DFT results

formula  space group  case  functional  remark  result  expt.
CsRbScTlCl6  F-43m  -  PBEsol  -  calculated VBM–CBM gap 3.25 eV  -
tetragonal BaCdPF (100) surface  P4/nmm, no. 129  4.3 Å thin film  PBEsol  -  conduction band minimum below the vacuum level 2.82 eV  -
SbVC2  R3m  sheet, 1 layer  PBE+D3(BJ)  -  calculated minimum direct band gap 1.425 eV  -
Pd  Fm-3m  (001) surface, 11.7 Å film  SevenNet-0 (machine-learned potential)  -  E<sub>surf</sub> 1.24 J m-2  Pd (fcc, Fm-3m): mean surface energy 2.1 J/m²
cubic LiAgTe (110) surface  F-43m, no. 216  9.2 Å thin film  PBE  doubtful: it includes the strain energy of another functional's geometry  E<sub>surf</sub> 0.21 J m-2  -
rhombohedral Bi<sub>2</sub>Te<sub>3</sub>  R-3m, no. 166  two-dimensional (2D) nanosheet, 1 ML  PBE+D3(BJ)  -  average nearest-neighbor distance 3.089 Å; vertical distance between the top and bottom atoms 7.576 Å; a 4.341 Å  -
orthorhombic InCl (100) surface  Cmcm, no. 63  8.6 Å thin film  PET-MAD-S 1.6 (machine-learned potential)  -  E<sub>surf</sub> 0.17 J m-2  -
AlB2-type HfB<sub>2</sub> (11-20) surface  P6/mmm, no. 191  7.8 Å thin film  r2SCAN  -  electronic DOS in a window of about ±0.2 eV centered on the Fermi energy 0.395 states/eV per atom  -
WC-type MoP (11-20) surface  -  8.0 Å thin film  PBEsol  -  electron work function 4.59 eV  -
hexagonal LiC<sub>6</sub>  P6/mmm, no. 191  neutral Li vacancy defect, 42-site supercell  r2SCAN  -  average nearest-neighbor outward relaxation at the defect site -0.024 Å; maximum change in position of a host atom 0.026 Å  -
Rb2BrI  P4/mmm  (110) surface, 7.1 Å film  PBE+D4  -  conduction band minimum below the vacuum level 1.61 eV  -
monoclinic NbWGe<sub>2</sub>Si<sub>2</sub> (010) surface  Cm, no. 8  9.8 Å thin film  PBEsol  -  E<sub>surf</sub> 2.50 J m-2  -
rhombohedral PdNi<sub>4</sub> (10-11) surface  R-3m, no. 166  6.7 Å thin film  MEAM (force field)  -  E<sub>surf</sub> 1.79 J m-2  -
orthorhombic TiSiGe (100) surface  Fdd2, no. 43  4.9 Å thin film  LDA  -  electron work function 4.79 eV  -
trigonal In<sub>2</sub>Ga<sub>3</sub>AlN<sub>6</sub>  P3m1, no. 156  Pb dopant on an In site (site 2 of 2), 1/8 substitution  r2SCAN+rVV10  -  calculated width of the largest electronic gap close to E<sub>F</sub> 0.362 eV; calculated E<sub>LUMO</sub> − E<sub>HOMO</sub> 0.000 eV  -
rhombohedral SnPbC<sub>2</sub>Si<sub>12</sub>  R3m, no. 160  -  PBEsol  doubtful: it includes the strain energy of another functional's geometry  formation energy 0.33 eV atom⁻¹  -
orthorhombic Ta<sub>2</sub>TiC<sub>3</sub> (001) surface  Immm, no. 71  9.4 Å thin film  PBE  -  average nearest-neighbor distance 2.164 Å; slab thickness d between the centres of the outermost atoms 7.853 Å; minimum nearest-neighbour distance 2.102 Å  -
cubic AlB<sub>3</sub>N<sub>4</sub>  P-43m, no. 215  -  PBEsol+D3(BJ)  doubtful: it includes the strain energy of another functional's geometry  formation energy -1.18 eV atom⁻¹  -
rhombohedral ordered AlP<sub>0.6</sub>As<sub>0.4</sub>  R3m, no. 160  -  PET-OMAD-S+D3(BJ) (machine-learned potential)  -  bulk modulus B 81 GPa  -
trigonal ordered GaSe<sub>0.25</sub>S<sub>0.75</sub>  P3m1, no. 156  -  PBE+D3  -  calculated width of the largest electronic gap close to E<sub>F</sub> 1.310 eV; calculated E<sub>LUMO</sub> − E<sub>HOMO</sub> 1.310 eV  -
orthorhombic ordered Si<sub>1.5</sub>Ge<sub>0.5</sub>C  C222<sub>1</sub>, no. 20  -  HSE06@PBE  -  calculated VBM–CBM gap 1.00 eV  -
rhombohedral Zn<sub>2</sub>PI  R3m, no. 160  -  PBEsol  -  calculated width of the largest electronic gap close to E<sub>F</sub> 0.790 eV; calculated E<sub>LUMO</sub> − E<sub>HOMO</sub> 0.790 eV  -
cubic C (111) surface  Fd-3m, no. 227  H-terminated 16.4 Å slab  PBEsol  -  ionisation energy 3.48 eV  -
rhombohedral ordered YAl<sub>0.5</sub>Ga<sub>0.5</sub>O<sub>3</sub>  R-3, no. 148  -  PBE  -  direction-averaged hole mass m<sub>h</sub> (harmonic mean) 1.066 mₑ; maximum zone-centre phonon frequency ω<sub>max</sub> of the modelled cell 704.6 1/cm  -
monoclinic HfVO<sub>4</sub>  Pc, no. 7  -  PET-OMat-S (machine-learned potential)  -  mean atomic volume 10.9 Å³/atom  -
ferroelectric LiTaO3  R3c  -  HSE06@PBE  -  calculated width of the largest electronic gap close to E<sub>F</sub> 5.675 eV; calculated E<sub>LUMO</sub> − E<sub>HOMO</sub> 5.675 eV  band gap 4.8 eV (powder, UV-vis diffuse reflectance)
hexagonal MoN (10-10) surface  P6<sub>3</sub>/mmc, no. 194  9.8 Å thin film  PBEsol  -  electron work function 4.83 eV  MoN (phase not stated): work function 5.33 eV (capacitor top electrode material)
hexagonal Mn<sub>3</sub>Pt  P6<sub>3</sub>/mmc, no. 194  -  r2SCAN  -  formation energy 0.14 eV atom⁻¹  -
trigonal ordered W<sub>0.75</sub>Mo<sub>0.25</sub>S<sub>0.75</sub>Se<sub>1.25</sub>  P3m1, no. 156  -  PBE+D3(BJ)  -  a 3.230 Å; unit-cell edge length c 25.07 Å  -
LuLa  -  slab cut parallel to the (11-20) plane, thickness ~11 Å, Ca replacing the outermost La atoms  PBEsol  -  electronic DOS in a window of about ±0.2 eV centered on the Fermi energy 1.525 states/eV per atom  -
beta-brass (CuZn)  Pm-3m, no. 221  (110) slab, 8.2 Å thin film  PBE+D3  -  electron work function 4.63 eV  -
monoclinic SnPtS<sub>4</sub>  P2/m, no. 10  two-dimensional (2D) nanosheet, 1 ML  LDA  -  calculated VBM–CBM gap 1.18 eV  -